hafnium disulfide (Pnma)
functional: a fit to the RPA's screening (on r²SCAN's bands)
screening wavenumber: 1.40 Å⁻¹

α-copper(II) orthovanadate (P-1)
functional: r²SCAN+U
maximum zone-center phonon frequency without the nonanalytic correction: 916 cm-1
fraction of the total IR intensity in the strongest line: 31 %
integrated intensity of the strongest infrared band: 3302 km/mol per formula unit
volume-normalised total infrared band strength: 69.20 km/mol per Å³
position of the strongest IR band: 722 cm-1

Pr2ZnSb4 (P-4m2)
functional: r²SCAN
minimum over directions of the r2SCAN phonon-limited resistivity ρ at 300 K: 24.22 μΩ-cm

Ca3Al2Si2 (Immm)
functional: r²SCAN
ρ: 2.23 g cm⁻³
E_hull (compound itself excluded from the hull): 6 meV/atom
cohesive energy per atom: 3.75 eV per atom
electronic DOS g(EF): 0.24 per eV per atom

Fe3B2 (P4/mbm)
functional: r²SCAN
ΔEf: -0.25 eV per atom

TiV2O4 (Fd-3m), (311) surface
functional: r²SCAN+U
remark: may be polar
surface energy σ: 1.61 J m⁻²

SrCa2P2 (P-3m1)
functional: ensemble Monte Carlo (on r²SCAN's valleys corrected by HSE06)
remark: still rising where the simulation ends
maximum of the electron velocity–field curve at 600 K: 0.445 10⁷ cm/s

CsPbLaF6 (P3), (01-11) face
functional: r²SCAN
surface energy σ: 0.36 J m⁻²

Cs3AuGe4 (Pmmn), temperature: 300
functional: HSE
largest principal value of the lattice thermal conductivity tensor at 300 K (HSE06, phonon BTE): 0.53 W/(m·K)
average lattice thermal conductivity without isotope scattering at 300 K from the Boltzmann transport equation using HSE06: 0.36 W/(m·K)
HSE06-BTE ratio of four-phonon to total scattering for heat-conducting modes at T = 300 K: 18.7 %
MFP below which phonons contribute 50% of κ_lat at 300 K (HSE06, BTE): 9.8 nm
κL along a at 300 K (HSE06, BTE): 0.30 W/(m·K)
HSE06 phonon thermal conductivity in the b direction at 300 K from Boltzmann transport theory: 0.24 W/(m·K)

Li2MnV(PO4)2F2 (P-1)
functional: r²SCAN+U
atomic volume: 10.9 Å³/atom

barium monosilicide (Cmcm)
functional: r²SCAN+rVV10
atomic volume: 31.1 Å³/atom
experiment: volume 30.97 Å³/atom (diffraction)

Y3GaTe2 (C2/m), temperature: 300, grain: 20
functional: r²SCAN
remark: without scattering by electrons; metallic, and in good metals electrons carry most of the heat; the lattice part leaves out scattering by electrons, so may be too high
κL along the highest-κ direction at 300 K (r2SCAN, BTE): 9.87 W/(m·K)
average LTC at 300 K excluding isotope scattering, from r2SCAN Boltzmann transport calculations: 9.50 W/(m·K)
r2SCAN phonon thermal conductivity in the a direction at 300 K from Boltzmann transport theory: 9.86 W/(m·K)
κL along b at 300 K (r2SCAN, phonon BTE): 8.69 W/(m·K)
c-axis κ_lat at 300 K from first-principles Boltzmann transport (r²SCAN): 9.30 W/(m·K)

CaCuF4 (I4/mcm)
functional: HSE
MFP below which phonons contribute 50% of κ_lat at 300 K (HSE06, BTE): 22.1 nm
HSE06-BTE ratio of four-phonon to total scattering for heat-conducting modes at T = 300 K: 9.8 %

LuMgAg (P-62m)
functional: the Boltzmann equation for a metal (r²SCAN, scaled by Ziman's formula, with PBEsol's spin-orbit correction)
Ziman resistivity ρe-ph at T = 77 K (r²SCAN plus SOC correction, if any): 5.48 μΩ-cm

K2GeSe3 (P-1)
functional: r²SCAN+rVV10
ρ: 3.49 g cm⁻³
E_hull (compound itself excluded from the hull): -10 meV/atom
cohesive energy per atom: 3.34 eV per atom
experiment: density 3.48 g/cm³ (triclinic, directly measured density)

CsCl-type RhIn
functional: r²SCAN
ρ: 10.99 g cm⁻³
E_hull (compound itself excluded from the hull): -46 meV/atom
cohesive energy per atom: 4.44 eV per atom
electronic DOS g(EF): 0.64 per eV per atom